## TaMoSi (Ima2, #46), (010) slab, t_film = 9.0 Å
r2SCAN+SOC results
work function Φ: 3.9 eV

## TiNb5 (Cmmm, #65), (100) slab, t_film = 4.6 Å
PBEsol results
work function Φ: 4.5 eV

## GdPdSb (P63mc, #186), (10-10) slab, t_film = 3.9 Å
PBEsol+U+SOC results
work function Φ: 4.5 eV

## Y3Cu2 (Cmmm, #65), (110) slab, t_film = 4.2 Å
mBEEF results
work function Φ: 3.1 eV

## TbAl2Ge2 (P-3m1), (11-20) surface, 4.2 Å film
r2SCAN results
work function Φ: 3.9 eV

## Zr2SSeTe2 (Pm, #6), 2D form, 4 layers thick
rVV10 results
remark: doubtful
work function Φ: 5.0 eV

## Ru (R-3m), (0001) surface, 4.3 Å film
rev-vdW-DF2 results
work function Φ: 5.3 eV
observed: Ru (P63/mmc): work function = 5.51 eV ((0001) face)

## HfZr2N (Immm, #71), (010) slab, t_film = 6.6 Å
HSE06 results
work function Φ: 3.4 eV